DFT results

tetragonal Ru2Ir4P3 [I-4m2, #119] by r²SCAN => volume 14 Å³ per atom
MoAl3 [P63/mmc] by r²SCAN => volume 17 Å³ per atom; vs experimental value: MoAl3 (Cm): volume = 15.11 Å³/atom (diffraction)
orthorhombic CaLa2Ir3Sn3 [Amm2, #38] by PBE => volume 23 Å³ per atom
Ti3Pt [Pm-3n] by r2SCAN+rVV10 => volume 16 Å³ per atom; vs experimental value: volume = 15.91 Å³/atom (diffraction)
tetragonal Tm2Cu2In [P4/mbm, #127] by r²SCAN => volume 20 Å³ per atom
CuNiNb2Se6 [R3m] by r2SCAN+rVV10 => volume 20 Å³ per atom
CsPbZrF7 [Cmc21] by r²SCAN => volume 19 Å³ per atom
hexagonal LiRh6As4 [P-6m2, #187] by r²SCAN => volume 15 Å³ per atom
rhombohedral KIO3 [R3c, #161] by r²SCAN => volume 18 Å³ per atom; vs experimental value: KIO3 (P1): volume = 17.78 Å³/atom (diffraction)
trigonal Ni2GaBi2 [P-3m1, #164] by r²SCAN => volume 22 Å³ per atom
hexagonal LaNi3Zn2 [P6/mmm, #191] by PBEsol => volume 15 Å³ per atom
Mg8Os3SnH18 [Pm-3m] by r²SCAN => volume 10 Å³ per atom